First-principles data

| Formula | Space group | Case | Functional | Result | experiment |
|---|---|---|---|---|---|
| intermetallic CoCuAl₂ | #123 | under 8 GPa pressure | DFT-r2SCAN | net magnetization 0.1 μB/atom | - |
| ordered CdS₀.₅Se₀.₅ | #8 | - | DFT-r2SCAN | shortest center-to-vertex distance in the S coordination polyhedron 2.553 Å; maximum first-shell bond length around sulfur 2.575 Å | - |
| Mn₂PCl | #8 | (001)-plane biaxial strain: +1.2% | DFT-PBEsol | calculated energy band gap 0.0 eV | - |
| layered NiLiO₂ | #166 | - | DFT-PBEsol | atomic volume 8 A^3/atom | - |
| KAgSnF6 | F-43m | - | DFT-PBE | atomic volume 19 A^3/atom | - |
| Ba₂ZrTiO₆ (barium zirconium titanium oxide) | #123 | ε_[110] = -1%, uniaxial | DFT-PBE | calculated energy band gap 1.8 eV | unstrained Ba2ZrTiO6 (alloy, Pm-3m): band gap 3.3 eV (diffuse reflectance) |
| HfPtS₄ (hafnium platinum sulfide) | #10 | (100)-plane biaxial strain: +0.75% | PBE+D3(BJ) | atomic volume 20 A^3/atom | - |
| TiRu3O8 | C2/m | -2% uniaxial strain along [001] | DFT-r2SCAN | density of electronic states g(E) within roughly 0.4 eV on either side of the Fermi level 0.631 states/eV per atom; E_strain 1.585 meV/atom; stress along the uniaxial loading direction (positive for tension) -2.216 GPa | - |